First-principles data

Task: estimate the HSE06 hybrid DFT result for Ge replacing Si in HP3-SiS$_2$ (site fraction 1/16).
Answer: calculated max. energy gap near E$_F$ 4.121 eV and calculated gap between the highest occupied and lowest unoccupied levels 4.121 eV

Task: estimate the DFT (PBEsol) result for CaGaAlS4 in Cmcm.
Answer: calculated max. energy gap near E$_F$ 1.516 eV and calculated gap between the highest occupied and lowest unoccupied levels 1.516 eV

Task: estimate the HSE06+SOC result for the neutral Cl vacancy in thallium mercury indium chloride (TlHgInCl$_6$) in #149 (periodic cell with 27 atoms).
Answer: calculated max. energy gap near E$_F$ 1.494 eV, calculated gap between the highest occupied and lowest unoccupied levels 1.348 eV, cell spin magnetic moment 1 μB, maximum spin magnetic moment on a single atom 0.415 μB and maximum on-site orbital magnetic moment (absolute value) 0.001 μB

Task: estimate the GAM result for the neutral Br self-interstitial in KAs$_4$O$_6$Br in #191 (periodic cell with 36 atoms).
Answer: calculated max. energy gap near E$_F$ 2.401 eV and calculated gap between the highest occupied and lowest unoccupied levels 0.544 eV

Task: estimate the DFT (PBEsol) result for silver aluminum oxide (AgAlO$_2$) in #122.
Answer: calculated max. energy gap near E$_F$ 0.545 eV and calculated gap between the highest occupied and lowest unoccupied levels 0.545 eV
Experiment gives AgAlO2 (orthorhombic β, Pna21) a band gap of 2.95 eV.

Task: estimate the HSE06 hybrid DFT result for Zr substituting for Ti (site 3 of 3) in PbTi3O7 in P21/m (1 in 12).
Answer: calculated max. energy gap near E$_F$ 3.328 eV and calculated gap between the highest occupied and lowest unoccupied levels 3.328 eV

Q: What does MN15 give for Ru replacing Sc (site 2 of 3) in B-type Sc$_2$O$_3$ in #12 (site fraction 1/12)?
A: The calculated max. energy gap near E$_F$ is 5.099 eV, the calculated gap between the highest occupied and lowest unoccupied levels is 5.099 eV, the cell spin magnetic moment is 1 μB and the maximum spin magnetic moment on a single atom is 0.846 μB.
Measurements on undoped Sc2O3 (cubic, Ia-3) find a band gap of 6.0 eV.

Q: What does evGW0@r²SCAN give for scandium aluminum tungsten oxide (Sc$_3$Al$_3$WO$_{12}$) in #146?
A: The calculated max. energy gap near E$_F$ is 5.562 eV and the calculated gap between the highest occupied and lowest unoccupied levels is 5.562 eV.

Q: What does HSE06 hybrid DFT give for Re replacing Cd in cadmium arsenide (CdAs$_2$) in #98 (site fraction 1/8) (remark: doubtful: a hybrid seldom loses a moment, so this one has probably kept a false state from its start)?
A: The calculated max. energy gap near E$_F$ is 0.608 eV, the calculated gap between the highest occupied and lowest unoccupied levels is 0.000 eV, the cell spin magnetic moment is 0.000 μB and the maximum spin magnetic moment on a single atom is 0.000 μB.
As measured, undoped CdAs2 (I4122) has a band gap of 1.0 eV (298 K).

Task: estimate the r²SCANh result for silver copper indium selenide (AgCuIn$_2$Se$_4$) in #121.
Answer: calculated max. energy gap near E$_F$ 0.587 eV and calculated gap between the highest occupied and lowest unoccupied levels 0.587 eV
Measurements on AgCuIn2Se4 (alloy, I-42d) find a band gap of 1.14 eV (film, optical absorption).

Task: estimate the HISS+SOC result for Te replacing Se in Bi$_2$O$_2$Se in #139 (with 20% tellurium).
Answer: calculated max. energy gap near E$_F$ 0.977 eV and calculated gap between the highest occupied and lowest unoccupied levels 0.977 eV

Task: estimate the DFT-LDA result for a neutral Cd-on-Na antisite (site 2 of 2) in Na2CdSnCl6 in R3 (30-atom cell).
Answer: calculated max. energy gap near E$_F$ 1.696 eV and calculated gap between the highest occupied and lowest unoccupied levels 0.185 eV

Q: What does HSE06+D3(BJ) give for the neutral S vacancy in GaSI in #31 (periodic cell with 36 atoms)?
A: The calculated max. energy gap near E$_F$ is 0.827 eV and the calculated gap between the highest occupied and lowest unoccupied levels is 0.610 eV.

Q: What does optB88-vdW give for Se substituting for Cl (2-fold site) in TaOCl2Br in C2/m (1 in 12) (remark: doubtful)?
A: The calculated max. energy gap near E$_F$ is 1.336 eV.

Q: What does HSE06 hybrid DFT give for the neutral Zn vacancy in strontium zinc phosphide (SrZn$_2$P$_2$) in #164 (periodic cell with 30 atoms)?
A: The calculated max. energy gap near E$_F$ is 1.264 eV and the calculated gap between the highest occupied and lowest unoccupied levels is 0.000 eV.
In the lab, undoped SrZn2P2 (P-3m1) shows a band gap of 1.7 eV (powder, diffuse reflectance).

Task: estimate the PBE0@PBE result for S replacing Te (site 3 of 5) in ordered BiSbSe$_{0.5}$Te$_{2.5}$ in #8 (site fraction 1/15).
Answer: calculated max. energy gap near E$_F$ 1.123 eV and calculated gap between the highest occupied and lowest unoccupied levels 1.123 eV